HSE06 gives MoWSiGe₃ (Cm) (-0.5% strain applied along the [100] axis) an atomic volume of 14.4 Å³ per atom.

r²SCAN gives Cd₂RhMg₃ (P4/mmm) an atomic volume of 18.5 Å³ per atom.

PET-OMat-S+D3(BJ) (machine-learned potential) gives Ga₃B₂As₄Sb (R3m) an atomic volume of 20.0 Å³ per atom.

PBEsol predicts that PtZrY (P4/nmm) has an atomic volume of 23.6 Å³ per atom.

LDA predicts that AlNiGe (F4̄3m) (4 GPa) has an atomic volume of 13.6 Å³ per atom.

rSCAN gives NbCaNO₂ (P4mm) an atomic volume of 13.6 Å³ per atom.

PBEsol predicts that RhLaMgGe₂ (I4̄m2) has an atomic volume of 19.3 Å³ per atom.

PBEsol gives Mo₄SiCN₂ (Pmm2) an atomic volume of 11.2 Å³ per atom.

r²SCAN predicts that InV₆Sb (Pm3̄) has an atomic volume of 14.9 Å³ per atom.

PET-OMat-S (machine-learned potential) predicts that ZnNiSc₂Si₂ (Pmm2) has an atomic volume of 15.9 Å³ per atom.

PET-MAD-S 1.6 (machine-learned potential) gives AlSiP (R3m) an atomic volume of 20.6 Å³ per atom.

r²SCAN predicts that InNaK₂I₄ (P2/m) (+0.75% strain applied along the [010] axis) has an atomic volume of 41.8 Å³ per atom.

PET-MAD-S 1.6 (machine-learned potential) predicts that ordered Sn₀.₁₂₅Si₀.₈₇₅ (P4̄m2) (+0.5% biaxial strain parallel to (001)) has an atomic volume of 21.9 Å³ per atom.

r²SCAN gives AlP (P4₂/mnm) (+1.5% strain applied along the [001] axis) an atomic volume of 21.5 Å³ per atom.

r²SCAN predicts that Cu₂WTiGe₄ (P4mm) has an atomic volume of 14.6 Å³ per atom.

PBEsol predicts that Ag₃Ge (Pm3̄m) has an atomic volume of 16.8 Å³ per atom.

HSE03 predicts that Au₂VNb (P4/mmm) (+1.5% biaxial strain parallel to (110)) has an atomic volume of 16.5 Å³ per atom.

r²SCAN predicts that HfS (I4₁md) (-3% biaxial strain parallel to (001)) has an atomic volume of 16.5 Å³ per atom.

PBEsol predicts that ordered Sc₀.₅Al₀.₅N (P4̄m2) (4 GPa) has an atomic volume of 12.0 Å³ per atom.

PBEsol predicts that In₃AlPAs₃ (Cm) has an atomic volume of 20.9 Å³ per atom.

PET-OMat-S (machine-learned potential) predicts that Ni2CuAl2 (P3m1) has an atomic volume of 13.4 Å³ per atom.

optB86b-vdW gives Pd₂NiMg₃ (P4/mmm) an atomic volume of 15.1 Å³ per atom.

SCAN+rVV10 predicts that Ba2In2O5 (P4/mmm) has an atomic volume of 16.3 Å³ per atom. Experiment gives Ba2In2O5 (Ima2) a volume of 16.97 Å³/atom (diffraction).

PBEsol gives Al₄V₂Hf (I4/mmm) an atomic volume of 15.4 Å³ per atom.

PBEsol predicts that SnPd₂Ca (R3̄m) (+1.5% strain applied along the [11̄00] axis) has an atomic volume of 20.5 Å³ per atom.

HISS+SOC gives AuLa₂Si (Amm2) an atomic volume of 27.3 Å³ per atom.

GFN1-xTB (tight binding) gives fluorite-type CoSi2 (Fm-3m) (+1% biaxial strain in the (110) plane) an atomic volume of 13.8 Å³ per atom. Experimentally, unstrained CoSi2 (Fm-3m) has a volume of 12.87 Å³/atom (diffraction).

PBEsol predicts that ZnO (P42/mmc) has an atomic volume of 11.9 Å³ per atom. When ZnO (P63mc) is measured, the volume is 11.90 Å³/atom (298 K, diffraction).

r²SCAN predicts that Pt₂Ir (Immm) has an atomic volume of 14.9 Å³ per atom.

HSE06 gives ZnSn₂PbS₄ (Cm) (+1.5% biaxial strain parallel to (100)) an atomic volume of 26.1 Å³ per atom.

r2SCAN+D4 gives Ga₂Zn₂O₅ (R3m) (+3% biaxial strain parallel to (101̄0)) an atomic volume of 11.1 Å³ per atom.

r2SCAN50 gives Hg₂Mn₂MgTe₅ (Imm2) (remark: not the ground state) an atomic volume of 33.4 Å³ per atom.